DFT results

A V_As[0] center (next to 1 Al and 3 Ga) in Ga2AlAs3 (Cm) (30-site supercell) was studied in r2SCAN+D3(BJ) (remark: doubtful: the moment doesn't fit the electron count, so bands are partly filled on this k-mesh), where its calculated largest eigenvalue gap in the neighborhood of the Fermi level equals 0.576 eV and its calculated electronic gap between occupied and empty levels equals 0.000 eV.

Within DFT-PBE, a V_N[0] center (next to 1 Ge and 2 Si) in GeSi5N8 (I-4) (28-site supercell) is found to have a calculated largest eigenvalue gap in the neighborhood of the Fermi level of 1.246 eV and a calculated electronic gap between occupied and empty levels of 0.255 eV.

Within HSE06@PBE, WMo3S8 (Pmm2) (remark: doubtful: the step to a band edge, which was taken from another method's bands, may not hold here) is found to have a calculated largest eigenvalue gap in the neighborhood of the Fermi level of 1.298 eV and a calculated electronic gap between occupied and empty levels of 1.298 eV.

ScAl5N6 (R3) was studied in DFT-r2SCAN, where its calculated largest eigenvalue gap in the neighborhood of the Fermi level equals 4.363 eV and its calculated electronic gap between occupied and empty levels equals 4.363 eV.

A Sn_P center in Na4HgP2 (R-3m) (1 of 8 replaced) was studied in DFT-HSE06, where its calculated largest eigenvalue gap in the neighborhood of the Fermi level equals 0.590 eV, its calculated electronic gap between occupied and empty levels equals 0.000 eV, its cell spin magnetic moment equals 1 Bohr magnetons and its maximum local spin moment equals 0.392 Bohr magnetons.

Ga substituting for Si (site 1 of 2) in GeSi3O8 (Immm) (1 in 9) was studied in r2SCAN+rVV10, where its calculated largest eigenvalue gap in the neighborhood of the Fermi level equals 4.578 eV and its calculated electronic gap between occupied and empty levels equals 0.000 eV.

Within DFT-HSE06, zinc-blende ZnS (F-43m) is found to have a calculated largest eigenvalue gap in the neighborhood of the Fermi level of 3.071 eV and a calculated electronic gap between occupied and empty levels of 3.071 eV. Measurements on it find a band gap of 3.6 eV (β, 0 K).

A neutral Nb-on-Ta antisite in K2TaNbO6 (P4/mmm) (40-atom cell) was studied in HSE06@PBE, where its calculated largest eigenvalue gap in the neighborhood of the Fermi level equals 3.488 eV and its calculated electronic gap between occupied and empty levels equals 3.488 eV. As measured, undoped KTa0.5Nb0.5O3 (alloy) has a band gap of 3.6 eV.

Within DFT-r2SCAN, Na2NbSbO6 (R3) is found to have a calculated largest eigenvalue gap in the neighborhood of the Fermi level of 3.199 eV and a calculated electronic gap between occupied and empty levels of 3.199 eV.

Within DFT-r2SCAN, F substituting for O (site 3 of 4) in Mg6CdZnO8 (P2/m) (12.5% F) is found to have a calculated largest eigenvalue gap in the neighborhood of the Fermi level of 2.264 eV and a calculated electronic gap between occupied and empty levels of 0.000 eV.

Ga3AlO6 (R3) was studied in HSE06@PBE, where its calculated largest eigenvalue gap in the neighborhood of the Fermi level equals 5.203 eV and its calculated electronic gap between occupied and empty levels equals 5.203 eV. Experimentally, Al0.5Ga1.5O3 (alloy, monoclinic beta, C2/m) has a band gap of 5.15 eV (film, XPS energy loss onset).

Within DFT-PBEsol, a V_O[0] center (site 1 of 3) in tantalum(V) oxide (Pbam) (28-site supercell) is found to have a calculated largest eigenvalue gap in the neighborhood of the Fermi level of 2.671 eV and a calculated electronic gap between occupied and empty levels of 0.213 eV. When undoped Ta2O5 (phase not stated) is measured, the band gap is 4.0 eV.

A neutral Mg vacancy (site 3 of 4) in MgZnO2 (P3m1) (48-atom cell) was studied in DFT (LDA) (remark: doubtful: the moment doesn't fit the electron count, so bands are partly filled on this k-mesh), where its calculated largest eigenvalue gap in the neighborhood of the Fermi level equals 1.699 eV and its calculated electronic gap between occupied and empty levels equals 0.000 eV. When Mg0.5Zn0.5O (alloy) is measured, the band gap is 4.5 eV (film, metastable solid solution).

Ge5Si11 (Pm) was studied in GFN1-xTB (tight binding), where its calculated largest eigenvalue gap in the neighborhood of the Fermi level equals 0.389 eV and its calculated electronic gap between occupied and empty levels equals 0.389 eV.

Al substituting for Si (site 2 of 4) in TiSi4C5 (R3m) (1 in 16) was studied in DFT-PBEsol, where its calculated largest eigenvalue gap in the neighborhood of the Fermi level equals 0.667 eV and its calculated electronic gap between occupied and empty levels equals 0.000 eV.

A neutral Na vacancy (4-fold site) in Na3CuO2 (Ibam) (24-atom cell) was studied in DFT-PBEsol, where its calculated largest eigenvalue gap in the neighborhood of the Fermi level equals 1.328 eV and its calculated electronic gap between occupied and empty levels equals 0.050 eV.

tetragonal WO3 (P4/ncc) was studied in PBE0, where its calculated largest eigenvalue gap in the neighborhood of the Fermi level equals 2.977 eV and its calculated electronic gap between occupied and empty levels equals 2.977 eV. When WO3 (P21/c) is measured, the band gap is 2.7 eV (indirect).

Within DFT-PBEsol, GeSi9 (I-4m2) is found to have a calculated largest eigenvalue gap in the neighborhood of the Fermi level of 0.392 eV and a calculated electronic gap between occupied and empty levels of 0.392 eV.

GaAlPAs (P3m1) was studied in DFT-PBEsol, where its calculated largest eigenvalue gap in the neighborhood of the Fermi level equals 1.085 eV and its calculated electronic gap between occupied and empty levels equals 1.085 eV.

Within PBE0@PBE, Ca3PCl3 (Pm-3m) is found to have a calculated largest eigenvalue gap in the neighborhood of the Fermi level of 3.672 eV and a calculated electronic gap between occupied and empty levels of 3.672 eV.

Within DFT-PBEsol, Se substituting for Te in TiRuTe (F-43m) (1 in 8) is found to have a calculated largest eigenvalue gap in the neighborhood of the Fermi level of 0.721 eV and a calculated electronic gap between occupied and empty levels of 0.721 eV.

GeSiO4 (Cmmm) was studied in DFT-PBEsol, where its calculated largest eigenvalue gap in the neighborhood of the Fermi level equals 2.445 eV and its calculated electronic gap between occupied and empty levels equals 2.445 eV.

N substituting for O (site 2 of 7) in LaTa3O9 (C2/m) (1 in 18) was studied in HSE06@PBE, where its calculated largest eigenvalue gap in the neighborhood of the Fermi level equals 1.827 eV, its calculated electronic gap between occupied and empty levels equals 1.531 eV, its cell spin magnetic moment equals 1 Bohr magnetons and its maximum local spin moment equals 0.240 Bohr magnetons. In experiments on undoped LaTa3O9 (perovskite), the band gap is 3.87 eV.

Within r2SCAN+D4, Si2CO6 (C2) is found to have a calculated largest eigenvalue gap in the neighborhood of the Fermi level of 7.170 eV and a calculated electronic gap between occupied and empty levels of 7.170 eV.

A V_N[0] center (next to 1 Ga and 3 In) in In3AlGa2N6 (P31m) (36-site supercell) was studied in revTPSS, where its calculated largest eigenvalue gap in the neighborhood of the Fermi level equals 1.383 eV and its calculated electronic gap between occupied and empty levels equals 0.000 eV.

Within DFT-HSE06, a Se_Cl center in elpasolite caesium silver indium chloride (doped with 8.33% selenium) is found to have a calculated largest eigenvalue gap in the neighborhood of the Fermi level of 1.119 eV, a calculated electronic gap between occupied and empty levels of 0.000 eV, a cell spin magnetic moment of 1 Bohr magnetons and a maximum local spin moment of 0.563 Bohr magnetons.

CuAgGa2Se4 (I-4) was studied in B3LYP, where its calculated largest eigenvalue gap in the neighborhood of the Fermi level equals 1.559 eV and its calculated electronic gap between occupied and empty levels equals 1.559 eV.

A Cl_Se center in HfSSe (P3m1) (1 of 9 replaced) was studied in DFT (LDA), where its calculated largest eigenvalue gap in the neighborhood of the Fermi level equals 0.739 eV and its calculated electronic gap between occupied and empty levels equals 0.000 eV.

Sb substituting for Si in β-Si3N4 (P63/m) (1 in 18) was studied in DFT-HSE06, where its calculated largest eigenvalue gap in the neighborhood of the Fermi level equals 2.182 eV, its calculated electronic gap between occupied and empty levels equals 1.320 eV, its cell spin magnetic moment equals 1 Bohr magnetons and its maximum local spin moment equals 0.163 Bohr magnetons. Experimentally, undoped Si3N4 (amorphous) has a band gap of 5.0 eV (stoichiometric).

An O_i[0] center in In3GaSe4 (P3m1) (32-site supercell) was studied in PBE+D3, where its calculated largest eigenvalue gap in the neighborhood of the Fermi level equals 0.534 eV and its calculated electronic gap between occupied and empty levels equals 0.534 eV.

Within r2SCAN+rVV10, MgZnSiO4 (Imma) is found to have a calculated largest eigenvalue gap in the neighborhood of the Fermi level of 3.448 eV and a calculated electronic gap between occupied and empty levels of 3.448 eV.

A Ge_Mg[0] center (site 2 of 2) in Mg2GeSiN4 (Pc) (32-site supercell) was studied in DFT-PBE (remark: doubtful), where its calculated largest eigenvalue gap in the neighborhood of the Fermi level equals 1.687 eV.